Simulation summary

DFT-LDA predicts that VN [#194] ((0001) biaxial strain, ε<sub>∥</sub> = -3%, ε<sub>⊥</sub> = 0) has an electronic density of states near the Fermi level (within about 0.2 eV) of 0.342 states/eV per atom, an average v<sub>F</sub> of 3.210 10⁵ m/s, an elastic strain energy of 40.30 meV atom⁻¹ and an average in-plane normal stress (+ tensile, − compressive) of -28.31 GPa. DFT-LDA predicts that HfTi2N2O [I4mm] (-1.5% biaxial strain in the (001) plane) has a perpendicular strain ε<sub>⊥</sub> along the (001) normal of 0.836 %. PBE+D3(BJ) predicts that SrAgBi [P63/mmc] (remark: doubtful: it includes the strain energy of another functional's geometry) has a ΔH<sub>f</sub> of -0.6 eV/atom. DFT (PBEsol) gives rock-salt BiHo (+4.5% [110]/[001] shear strain) an electronic density of states near the Fermi level (within about 0.2 eV) of 2.064 states/eV per atom, an average v<sub>F</sub> of 1.422 10⁵ m/s, a spin polarization P close to the Fermi level of -80.73 %, a largest atomic spin magnetic moment of 3.621 Bohr magnetons, an elastic strain energy of -15.27 meV atom⁻¹ and a stress in shear of 0.097 GPa. Experimentally, unstrained BiHo (tetragonally distorted rock-salt, antiferromagnetic, Fm-3m) has an ordered moment of 10.3 μB (single crystal, for Ho, single-crystal neutron diffraction refinement). MACE-MPA-0 (machine-learned potential) predicts that ZrHfZn<sub>2</sub>O<sub>6</sub> [#123] has a ΔH<sub>f</sub> of -2.1 eV/atom. r2SCAN meta-GGA gives a sheet of AgGaSSe (remark: doubtful) a vacuum work function of 5.4 eV. MACE-MPA-0 (machine-learned potential) gives MoZrHfN<sub>3</sub> [#107] a lowest zone-center optical phonon frequency (negative if imaginary) of 83.86 1/cm. DFT (PBE) gives Ge<sub>2</sub>CO<sub>6</sub> [#5] ((001) biaxial strain, ε<sub>∥</sub> = +1.6%, ε<sub>⊥</sub> = 0) a computed VBM–CBM gap of 3.7 eV. DFT (PBEsol) gives YBiV2O8 [I-4m2] (+1.5% biaxial strain in the (110) plane) a lattice parameter along the a axis of 7.188 Å, a length of lattice vector c of 6.423 Å, a density of 5.286 g/cc, a mean nearest-neighbour distance of 1.820 Å, a minimum first-shell coordination distance d<sub>min</sub> of V of 1.715 Å and a longest V bond length in the first coordination shell of 1.720 Å. optB88-vdW predicts that SnMoS<sub>4</sub> [#187] has a lowest zone-center optical phonon frequency (negative if imaginary) of -35.20 1/cm. DFT (PBE) gives MnO [I-4m2] a largest atomic spin magnetic moment of 4.115 Bohr magnetons. Experimentally, MnO (phase not stated) has an ordered moment of 4.58 μB (for Mn, type-II antiferromagnetic phase). DFT (PBEsol) gives Pt6STe5 [Cm] a lattice parameter along the a axis of 6.748 Å, a b-axis lattice constant of 11.67 Å, a length of lattice vector c of 6.986 Å, a density of 11.76 g/cc, a mean nearest-neighbour distance of 2.506 Å and an angle between the a and c axes of the conventional cell of 109.2 deg. DFT (PBEsol) predicts that Li8S3O [Pm-3m] (+1.5% biaxial strain in the (001) plane) has a m<sub>e</sub>* of 0.46 mₑ. DFT (PBEsol) gives Ti<sub>2</sub>LaKO<sub>6</sub> [#123] a density of 5.187 g/cc and a mean nearest-neighbour distance of 2.102 Å. PBE+U predicts that PbNi<sub>5</sub>Gd [#194] has a ΔH<sub>f</sub> of -0.2 eV/atom. optB88-vdW gives h-BN [P63/mmc] (-2% biaxial strain in the (0001) plane) an elastic strain energy of 25.72 meV atom⁻¹ and an average in-plane normal stress (+ tensile, − compressive) of -23.69 GPa. MACE-MPA-0 (machine-learned potential) predicts that TaAlLa<sub>2</sub>O<sub>7</sub> [#65] has a lowest zone-center optical phonon frequency (negative if imaginary) of -331.3 1/cm. DFT (PBEsol) gives InNiAuMn [#216] (+1.12% [110]/[001] shear strain) a computed VBM–CBM gap of 0.0 eV. GW (G₀W₀@PBE) predicts that SiPCl [Ima2] has a computed VBM–CBM gap of 2.7 eV. PET-OMat-S (machine-learned potential) predicts that AuCuSn2 [P-3m1] (-1.5% biaxial strain in the (0001) plane) has an elastic strain energy of 3.044 meV atom⁻¹ and an average in-plane normal stress (+ tensile, − compressive) of -1.524 GPa. MACE-MPA-0+D3(BJ) (machine-learned potential) predicts that BiNa<sub>2</sub>SbO<sub>4</sub> [#1] has a shear modulus (VRH average) of 26.53 GPa, an E<sub>VRH</sub> of 67.15 GPa, a Γ-point frequency of the computational cell's topmost phonon branch of 601.7 1/cm, a ΔE relative to the C2 ordered structure (100% unlike pairs) of 7.228 meV atom⁻¹, a ν<sub>H</sub> of 0.266 and a longitudinal sound velocity v<sub>l</sub> (polycrystalline) of 3.714 km/s. DFT (PBE) predicts that Cu4HfSnO8 [P2/m] has a ΔH<sub>f</sub> of -1.3 eV/atom. DFT (PBEsol) predicts that GaAlO3 [P21] has a m<sub>e</sub>* of 0.41 mₑ. DFT (PBEsol) gives NiCoSi<sub>4</sub> [#166] an electronic density of states near the Fermi level (within about 0.2 eV) of 0.178 states/eV per atom.